formula  symmetry  case  measured  functional  remark  volume per atom [Å^3/atom]
cadmium magnesium sulfide CdMgS2  Pmn21  ε_[001] = -1.2%, uniaxial  -  optB88-vdW  -  24.2
Sc3As2S  Immm  at 20 GPa  -  HSE06  -  16.7
mercury zinc telluride HgZn4Te5  Imm2  -  -  PBEsol  -  29.1
Cu3Au-type Pt3In  -  -  volume 15.86 Å³/atom (diffraction)  sX-LDA  -  15.7
PtTeCl2  P21/m  -  -  rev-vdW-DF2  doubtful: it relaxed to a cell whose proportions differ from the given one's by over 8%  26.0
HBr phase III  -  pressure: 1 GPa  HBr (Cmc21) at ambient pressure: volume 23.36 Å³/atom (diffraction)  vdW-DF-cx  -  19.2
Na2CdGeSe4  I-4  -  -  PET-MAD-S 1.6 (machine-learned potential)  -  28.6
KS8  I4/mmm  -  -  MACE-MPA-0 (machine-learned potential)  -  32.5
MgHg2Se2Te  Cm  -  -  PBEsol  -  29.8
Cd4Zn2SeS3Te2  C2  -  -  r²SCAN  -  26.9
tin silicide SnSi5  I-4m2  pressure: 4.5 GPa  -  LDA  -  20.7
LiSbS  P21/m  -  -  rVV10  -  23.9